Calculated properties

NiMn2OsO6 (P21/c) by r2SCAN+U => crystal density 7.23 g/cm3, E_hull (compound itself excluded from the hull) 76 meV atom⁻¹, DOS(E_F) 0.17 per eV per atom
CoMgO2 (I-42d, No. 122) by r2SCAN+U => highest magnetic moment on any atom 2.46 μB, magnetisation μ_0M 0.00 T, energetic preference for ferromagnetism over the lowest-lying alternative ordering -45.1 meV per magnetic atom
MgS2 (R-3m, No. 166) by HSEsol => theoretical smallest direct band-gap energy E_g,dir 2.16 eV, crystal density 2.44 g/cm3, E_hull (compound itself excluded from the hull) 121 meV atom⁻¹
Y2Tl (P63/mmc) by DFT (r2SCAN) => highest magnetic moment on any atom 0.39 μB, magnetisation μ_0M 0.13 T, abs(P(E_F)) 80 %, energetic preference for ferromagnetism over the lowest-lying alternative ordering 22 meV per magnetic atom
Ga3Zn3V (R-3m, No. 166) by DFT (r2SCAN) => ΔE_f -0.13 eV per atom
cubic perovskite CsGeCl3, start: HSE06 by derived from G0W0 from HSE06 => E_g(G0W0) − E_g(HSE06) 0.64 eV
LaYMn2O6 (R3) by r2SCAN+U => ΔE_f -2.98 eV per atom
ZrCuKF7 (Cmcm, No. 63) by DFT (r2SCAN) => highest magnetic moment on any atom 0.75 μB, magnetisation μ_0M 0.00 T, energetic preference for ferromagnetism over the lowest-lying alternative ordering -44 meV per magnetic atom
PdRb2 (Fm-3m, No. 225) by DFT (PBE) => crystal density 3.31 g/cm3, E_hull (compound itself excluded from the hull) 100 meV atom⁻¹, energy of cohesion 1.65 eV per atom
VFeNiO4 (Cm, No. 8) by r2SCAN+U => ΔE_f -1.84 eV per atom
antiperovskite AlSc3C (Pm-3m, No. 221) by DFT (r2SCAN) => cell volume per atom 18.2 Å³/atom
EuKPO4 (P21/m, No. 11) by r2SCAN+rVV10 => crystal density 4.35 g/cm3, E_hull (compound itself excluded from the hull) 80 meV atom⁻¹, energy of cohesion 5.45 eV per atom
NbOF3 (I4, No. 79) by r2SCAN+rVV10 => cell volume per atom 13.4 Å³/atom
BiPbCsBr6 (P312, No. 149) by r2SCAN+rVV10 => crystal density 4.52 g/cm3, E_hull (compound itself excluded from the hull) 54 meV atom⁻¹, energy of cohesion 2.86 eV per atom
ScNi2O4 (I41/a, No. 88) by DFT (r2SCAN) => cell volume per atom 9.5 Å³/atom
SnBr2 (I41/amd) by hybrid DFT (HSE06) => theoretical band gap 1.72 eV; vs experimental value: SnBr2 (Pnma): band gap = 3.4 eV
NbTe2 (R-3m, No. 166) by r2SCAN+rVV10 => cell volume per atom 27.6 Å³/atom; vs experimental value: NbTe2 (C2/m): volume = 26.20 Å³/atom (diffraction)
CrTmO3 (Pnma, No. 62) by DFT (r2SCAN) (remark: 4f moments left out) => highest magnetic moment on any atom 2.34 μB, magnetisation μ_0M 0.00 T, energetic preference for ferromagnetism over the lowest-lying alternative ordering -28 meV per magnetic atom; vs experimental value: ordered moment = 2.58 μB (for Cr, 4.2 K)
TiY3Sb5 (P63/mcm, No. 193) by r2SCAN+rVV10 => cell volume per atom 25.0 Å³/atom
Fe3Mn2Ca3O12 (P1, No. 1) by DFT (r2SCAN) => ΔE_f -2.24 eV per atom
NiMnAs (Pnma, No. 62) by DFT (r2SCAN) => relative volume expansion due to spin polarization 16.44 %, unit-cell deformation Σ_M between spin-polarised and non-spin-polarised structures 4.45 %
Ga2MgTe4 (R-3m, No. 166) by r2SCAN+rVV10 => crystal density 5.24 g/cm3, E_hull (compound itself excluded from the hull) 24 meV atom⁻¹, energy of cohesion 3.10 eV per atom
MnGe (P4/mmm, No. 123) by DFT (r2SCAN) => net magnetic moment μ 0.00 μB per atom; vs experimental value: MnGe (cubic B20 (FeSi type), P213): saturation moment per atom = 1 μB (ceramic, high-field magnetisation)
Mg2P3I (C2/c, No. 15) by r2SCANh => theoretical band gap 2.48 eV